Volume: calculated and measured

Sm3SbO3 (C2/m)
- expt.: 19.74 Å³/atom (293 K, diffraction)
- calculated, DFT-r2SCAN: 19.97 Å³/atom
- calculated, PET-OMat-S (machine-learned potential): 20.29 Å³/atom
- calculated, DFT-PBEsol: 19.61 Å³/atom

C6H10AuCl (P41)
- expt.: 10.99 Å³/atom (100 K, diffraction)
- calculated, r²SCAN+rVV10: 10.43 Å³/atom

Se (R-3)
- expt.: 27.51 Å³/atom (diffraction)
- calculated, DFT (LDA): 23.63 Å³/atom
- calculated, rVV10: 27.64 Å³/atom
- calculated, DFT-PBE: 33.04 Å³/atom

vacancy-ordered double perovskite Rb2MnCl6
- expt.: 26.45 Å³/atom (diffraction)
- calculated, DFT-PBE: 28.96 Å³/atom